{"formula": "RbNaS", "sg": "P4/nmm", "case": "+1% uniaxial strain along [001], other dimensions held", "xc": "r2SCAN", "calculated direct gap E_g,dir [eV]": 2.986}
{"formula": "Mg2Cd3S4Te", "sg": "R3m", "case": "on the lattice of Mg2Zn3S4Te", "xc": "r2SCAN+SOC", "calculated direct gap E_g,dir [eV]": 0.724}
{"formula": "PbTi2O5", "sg": "Pmmn", "case": "at 4.5 GPa", "xc": "GFN1-xTB (tight binding)", "calculated direct gap E_g,dir [eV]": 1.516}
{"formula": "ZnAlPS", "sg": "R3m", "xc": "mBEEF", "calculated direct gap E_g,dir [eV]": 2.868}
{"formula": "In3Al4P4As3", "sg": "R3m", "xc": "B3LYP", "calculated direct gap E_g,dir [eV]": 2.033}
{"formula": "CsRbPdH4", "sg": "Pmmm", "xc": "N12", "calculated direct gap E_g,dir [eV]": 1.887}
{"formula": "Na2Bi2O2SSe", "sg": "P4mm", "case": "+1.5% uniaxial strain along [001]", "xc": "DD-RSH-CAM", "calculated direct gap E_g,dir [eV]": 2.390}
{"formula": "Zr2TiSSe5", "sg": "Cm", "case": "at 2 GPa", "xc": "HSE06+D3(BJ)", "calculated direct gap E_g,dir [eV]": 0.562}
{"formula": "Ba2ZrGeO6", "sg": "P4/mmm", "xc": "PBEsol", "calculated direct gap E_g,dir [eV]": 2.058}
{"formula": "CdZn3SeTe3", "sg": "Pmm2", "xc": "HSE06", "calculated direct gap E_g,dir [eV]": 1.894}
{"formula": "wurtzite zinc sulfide", "sg": "P63mc", "case": "-2.4% uniaxial strain along [11-20], other dimensions held", "expt.": "unstrained ZnS (2H, P63mc): band gap = 3.91 eV (2 K, gap at Gamma)", "xc": "WC", "calculated direct gap E_g,dir [eV]": 2.047}
{"formula": "Mg2ZnO3", "sg": "P-6m2", "case": "+2% biaxial strain in the (0001) plane", "xc": "evGW@r2SCAN", "calculated direct gap E_g,dir [eV]": 5.448}
{"formula": "MgZn4S4Te", "sg": "R3m", "xc": "HSE06", "calculated direct gap E_g,dir [eV]": 1.254}
{"formula": "InAlSTe", "sg": "Pm", "case": "-1% biaxial strain in the (001) plane", "xc": "PBEsol", "calculated direct gap E_g,dir [eV]": 1.333}
{"formula": "InAl3P3Sb", "sg": "P3m1", "xc": "PBE0", "calculated direct gap E_g,dir [eV]": 1.700}
{"formula": "K2BaSnI6", "sg": "R3", "case": "-0.8% uniaxial strain along [11-20]", "xc": "HSE06", "calculated direct gap E_g,dir [eV]": 3.660, "energy relative to the unstrained structure [meV atom⁻¹]": 0.095, "σ (uniaxial, tension positive) [GPa]": -0.077}
{"formula": "Zn3SSeTe", "sg": "Cm", "case": "+2.25% shear strain between [001] and [010]", "xc": "r2SCAN", "calculated direct gap E_g,dir [eV]": 1.615}
{"formula": "tetragonal perovskite strontium hafnate", "case": "+1.5% biaxial strain in the (110) plane", "expt.": "SrHfO3 (Pnma): band gap = 6.1 eV (film, spectroscopic ellipsometry)", "xc": "HSE06", "calculated direct gap E_g,dir [eV]": 5.560}
{"formula": "K2CdGeO4", "sg": "I-4", "xc": "r2SCAN", "calculated direct gap E_g,dir [eV]": 3.043}
{"formula": "In3Ga5Se5S3", "sg": "P3m1", "case": "at 3 GPa", "xc": "HISS", "calculated direct gap E_g,dir [eV]": 2.055}
{"formula": "CdI2-type hafnium diselenide", "case": "-2.4% uniaxial strain along [11-20]", "expt.": "unstrained HfSe2 (1T, P-3m1): smallest direct gap = 2.02 eV (reflectivity)", "xc": "PBE0", "calculated direct gap E_g,dir [eV]": 2.711}
{"formula": "antifluorite magnesium silicide", "case": "+2% biaxial strain in the (111) plane", "expt.": "unstrained Mg2Si (Fm-3m): smallest direct gap = 2.17 eV", "xc": "r2SCAN", "calculated direct gap E_g,dir [eV]": 2.151}
{"formula": "SrCaO2", "sg": "R-3m", "xc": "DD-RSH-CAM", "calculated direct gap E_g,dir [eV]": 6.714}
{"formula": "BaCa2P2", "sg": "P-3m1", "case": "+3% uniaxial strain along [11-20], other dimensions held", "xc": "HSE06", "calculated direct gap E_g,dir [eV]": 2.312, "energy relative to the unstrained structure [meV atom⁻¹]": 6.009, "σ (uniaxial, tension positive) [GPa]": 2.129}
{"formula": "ScGaAlN3", "sg": "P3m1", "case": "+1% uniaxial strain along [1-100]", "xc": "HSE06", "calculated direct gap E_g,dir [eV]": 3.229}
{"formula": "In2GaAsPSb", "sg": "Cm", "case": "+3.38% shear strain between [100] and [010]", "xc": "HSE06", "calculated direct gap E_g,dir [eV]": 0.442, "energy relative to the unstrained structure [meV atom⁻¹]": 2.578, "shear stress τ [GPa]": 0.888}
{"formula": "InGa4P5", "sg": "R3m", "case": "+1% uniaxial strain along [0001]", "xc": "SG4", "calculated direct gap E_g,dir [eV]": 1.102}
{"formula": "GaAl5SbAs5", "sg": "P3m1", "xc": "PBEsol", "calculated direct gap E_g,dir [eV]": 0.162}
{"formula": "K2Tl3InBr6", "sg": "C2", "case": "+0.5% biaxial strain in the (001) plane", "xc": "HSE06", "calculated direct gap E_g,dir [eV]": 3.300}
{"formula": "thionyl chloride", "sg": "P21/m", "xc": "HSE06+D3(BJ)", "calculated direct gap E_g,dir [eV]": 4.967, "hole effective mass (harmonic mean over directions) [m_e]": 2.750, "arithmetic mean of the Voigt and Reuss shear moduli [GPa]": 3.98, "polycrystalline Young's modulus (Hill) [GPa]": 9.98, "ν_H": 0.256}
{"formula": "InGa3N4", "sg": "R3m", "case": "+1.5% shear strain between [1-100] and [11-20]", "expt.": "InGa3N4 (alloy, P63mc): band gap = 2.55 eV (film, 105 nm, 295 K, optical transmission)", "xc": "evGW@r2SCAN", "calculated direct gap E_g,dir [eV]": 1.790}
{"formula": "CsNa2LaCl6", "sg": "R3", "xc": "HSE06", "calculated direct gap E_g,dir [eV]": 6.586}